Simulation summary

PBEsol run on δ-NbH2, +2.4% uniaxial strain parallel to [001] finished: V/N = 7.7 A^3/atom; vs lab value: unstrained NbH2 (Fm-3m): volume = 7.92 Å³/atom (diffraction)
r2SCAN run on tetragonal TiTaRuAl [P4mm] finished: V/N = 15.9 A^3/atom
PBE+D3(BJ)+SOC run on NiAs-type SnCu, (0001) biaxial strain, ε = -1.2% finished: V/N = 18.1 A^3/atom; vs lab value: unstrained SnCu (P63/mmc): volume = 19.33 Å³/atom (diffraction)
MACE-MPA-0 (machine-learned potential) run on fcc Al, external pressure of 10 GPa finished: V/N = 15.0 A^3/atom; vs lab value: Al (Fm-3m) at ambient pressure: volume = 16.60 Å³/atom (diffraction)
PBEsol run on Heusler TiPd2Al finished: V/N = 14.7 A^3/atom
LDA run on Tl [P63/mmc] finished: V/N = 27.0 A^3/atom; vs lab value: volume = 28.04 Å³/atom (5 K, diffraction)
RPBE run on cubic perovskite KMgF3 finished: V/N = 14.4 A^3/atom; vs lab value: volume = 12.70 Å³/atom (diffraction)
PET-OMat-S (machine-learned potential) run on tetragonal TaRuRhTi [P4mm] finished: V/N = 15.4 A^3/atom
PBEsol run on tetragonal Hf2Si [I4/mcm] finished: V/N = 18.2 A^3/atom
PET-OMAD-S (machine-learned potential) run on LiTlSe2 [I-42d] finished: V/N = 26.8 A^3/atom
optB88-vdW run on SnSi3 [Fmm2], -0.5% biaxial strain in the (001) plane finished: V/N = 25.0 A^3/atom
LDA run on cubic Zr4CN3 [Pm-3m] finished: V/N = 11.8 A^3/atom
LDA run on orthorhombic Ca2Pd2Ag [Immm] finished: V/N = 20.4 A^3/atom
PET-OMAD-S (machine-learned potential) run on Heusler YPd2Sn finished: V/N = 18.7 A^3/atom; vs lab value: volume = 18.96 Å³/atom (diffraction)
vdW-DF run on β-brass (CuZn) [Pm-3m] finished: V/N = 13.7 A^3/atom; vs lab value: volume = 12.77 Å³/atom (diffraction)
SevenNet-0 (machine-learned potential) run on δ′-NbN [P63/mmc], -1% biaxial strain in the (0001) plane finished: V/N = 10.9 A^3/atom; vs lab value: unstrained NbN (P63/mmc): volume = 10.55 Å³/atom (diffraction)
PET-OMAD-S+D3(BJ) (machine-learned potential) run on antifluorite K2Se [Fm-3m], at 4 GPa finished: V/N = 29.8 A^3/atom; vs lab value: K2Se (Fm-3m) at ambient pressure: volume = 37.69 Å³/atom (diffraction)
PBEsol run on CrB-type NiB, (100) biaxial strain, ε = -1.2% finished: V/N = 7.8 A^3/atom; vs lab value: unstrained NiB (Cmcm): volume = 8.02 Å³/atom (diffraction)
SCAN run on LiAlGe [F-43m] finished: V/N = 17.8 A^3/atom; vs lab value: volume = 17.81 Å³/atom (293 K, diffraction)
MACE-MPA-0 (machine-learned potential) run on rhombohedral Sb [R-3m], +0.5% uniaxial strain along [1-100] (remark: doubtful: it relaxed to a cell whose proportions differ from the given one's by over 8%) finished: V/N = 32.4 A^3/atom; vs lab value: unstrained Sb (R-3m): volume = 30.21 Å³/atom (299 K, diffraction)
GFN1-xTB (tight binding) run on zinc blende AlAs, external pressure of 3 GPa finished: V/N = 20.9 A^3/atom; vs lab value: AlAs (F-43m) at ambient pressure: volume = 22.67 Å³/atom (diffraction)
PBE run on tetragonal MgZnO2 [P-4m2], (100) biaxial strain, ε = -2% finished: V/N = 12.2 A^3/atom
PET-OMat-S (machine-learned potential) run on cubic InAl3P4 [P-43m] finished: V/N = 22.1 A^3/atom
PBEsol run on rhombohedral ScInN2 [R-3m] finished: V/N = 11.9 A^3/atom